DFT results

r²SCAN gives AcRePO (space group P4/nmm, #129) a wavelength (dip in reflectance) of 440 nm and a reflectance (dip in reflectance) of 17 %. r²SCAN gives Hf4AlGe (space group P4/mcc, #124) a resistivity times mean free path along worst axis of 23.9 ×10⁻¹⁶ Ω m². r²SCAN shifted to the HSE06 gap predicts that Rb2K2Au2O (space group Immm, #71) has a computed onset above band gap of 0.27 eV, an onset of direct absorption at 10 per μm of 2.48 eV, a direct absorption at 589 nm of 5.5 per μm and an efficiency of an ideal solar cell 0.5 μm thick by direct absorption of 20.1 %. r²SCAN gives Ca2RuSn3 (space group P6_3/mmc, #194) a states at the Fermi level per eV per atom of its element (Ca 3d) of 0.085, a states at the Fermi level per eV per atom of its element (Ru 4d) of 0.30, a states at the Fermi level per eV per atom of its element (Sn 5s) of 0.042 and a states at the Fermi level per eV per atom of its element (Sn 5p) of 0.071. r²SCAN+rVV10 predicts that LaAsSe (space group Cmce, #64) has a quadrupole coupling size (As) of 261 MHz, a highest NQR line (As) of 131 MHz, a field gradient Vzz (Se) of -2.90 ×10²¹ V/m² and a field gradient's asymmetry (Se) of 0.38. r²SCAN gives Ba2SrZn2 (space group P4/mbm, #127) a nearest neighbours (Ba–Zn) of 3.50 Å and a nearest neighbours (Sr–Zn) of 3.63 Å. r²SCAN predicts that Hf2ZrCu9 (space group R-3m, #166) has a mean Bader charge (Hf) of 1.42 e, a mean Bader charge (Zr) of 1.57 e and a mean Bader charge (Cu) of -0.49 e. r²SCAN+rVV10 gives K2SrMgBi2 (space group Pmc21) a formation energy of -0.75 eV/atom. r²SCAN+rVV10 gives pyrite CuS2 a computed band gap of 0.00 eV. As measured, it has a band gap of 0 eV (a metal, no gap). r²SCAN predicts that RbLu(SeO3)2 (space group P6_3mc, #186) has an electron mass (in the ab plane) of 1.4 m_e and an electron mass (along c) of 2.2 m_e. r²SCAN predicts that LaLuO2 (space group R-3m) has a volume of 15.1 Å³/atom. r²SCAN gives Sr2AcTaN4 (space group Pmn2_1, #31) a mean Bader basin volume (Sr) of 19.4 Å³, a mean Bader basin volume (Ac) of 26.5 Å³, a mean Bader basin volume (Ta) of 13.2 Å³ and a mean Bader basin volume (N) of 20.7 Å³.